Calculated properties

When the (010) surface of Na2LiN3O6 in Imm2 (15.4 Å film) is calculated with revPBE, the ionization energy is 4.8 eV.
We ran LDA on a (001)-oriented surface of lithium gallate in P41212 (8.0 Å thick) and found that its ionization energy is 6.6 eV.
We ran PBE on a two-dimensional crystal of beta-gallium telluride (N = 2 layers) and found that its ionization energy is 4.7 eV. As measured, GaTe (C2/m) has an ionisation energy of 4.95 eV.
When the (100) surface of tetragonal SrHfO3 in I4/mcm (11.4 Å film) is calculated with PBEsol, the ionization energy is 6.1 eV.
We ran PBEsol on the (001) surface of ZrOS in P213 (5.7 Å film) and found that its ionization energy is 5.5 eV.
We ran PBE on the (100) surface of GaAl2P2As in Imm2 (11.7 Å film) and found that its ionization energy is 5.5 eV.
We ran WC on a (110)-oriented surface of aluminum antimonide (19.6 Å thick) and found that its ionization energy is 4.9 eV. As measured, the (110) surface of AlSb (F-43m) has an ionisation energy of 5.22 eV ((110) face).
We ran HSE06 on a two-dimensional crystal of Sb4SeSTe4 in Pm (1L) (remark: doubtful) and found that its ionization energy is 5.3 eV.